DFT results

## neodymium cuprate (I4/mmm, #139), ε_biax = -0.75% in the (001) plane
DFT-PBEsol results
average DOS within approximately ±0.2 eV of the Fermi level: 1.688 states/eV per atom
electron spin polarization in an energy window around E_F: 95.55 %
largest single-site spin moment (m_max): 2.747 μ_B
ΔE vs. the undeformed cell: 1.849 meV/atom
mean in-plane stress σ_∥ (positive = tensile): -3.146 GPa
observed: unstrained Nd2CuO4 (I4/mmm): ordered moment 1.3 μB (for Nd, 0.4 K, neutron diffraction)

## GaCo₂Mn (Fm3̄m, #225), lattice parameters set to MnCo₂Sb values
DFT-PBE results
average DOS within approximately ±0.2 eV of the Fermi level: 0.922 states/eV per atom
avg. Fermi velocity v_F: 1.931 10⁵ m/s
electron spin polarization in an energy window around E_F: 14.82 %
largest single-site spin moment (m_max): 3.029 μ_B
observed: unstrained GaCo2Mn (L21, Fm-3m): ordered moment 3 μB (for Mn)